Crystal & Symmetry & Case & Functional & Result & measured \\
\hline
ordered Cd$_{0.5}$Zn$_{0.5}$O & Cmmm & V$_\text{O}^{0}$ center (next to 2 Zn), 32-atom cell, chemical potentials of the pure elements & r²SCAN & formation energy 3.4 eV & - \\
NbMoN(110) slab & P4/nmm & 8.7 Å slab & r²SCAN & workfunction 3.8 eV & - \\
Sn2WMo2S10 & Cm & sheet, 2 layers & HSE06+D3 & energy of cleavage 0.3 J/m2 & - \\
Y$_{5}$S$_{7}$ & C2/m & V$_\text{S}^{0}$ center (site 4 of 4), sulfur-rich, 36 atoms/cell & MACE-MPA-0 (machine-learned potential) & formation energy 4.4 eV & - \\
alpha-cobalt(0001) slab & P6$_{3}$/mmc & 17.9 Å slab & r²SCAN & workfunction 5.0 eV & work function = 5.1 eV (hcp, (0001) face, 300 K, photoemission) \\
Y$_{2}$RuNi$_{3}$Si$_{4}$ & P$\bar{4}$m2 & Ag$_\text{Ni}$ center (4-fold site), 1/12 substitution & r²SCAN+rVV10 & substitution energy 1.4 eV & - \\
Y2CuZnAs2O2 & P-4m2 & Al substituting for Zn, 1 in 4 & r²SCAN & substitution energy -0.8 eV & - \\
TiNbSi$_{4}$ & C2/m & - & PBEsol & density of states within about 0.4 eV of the Fermi energy 0.419 states/eV per atom & - \\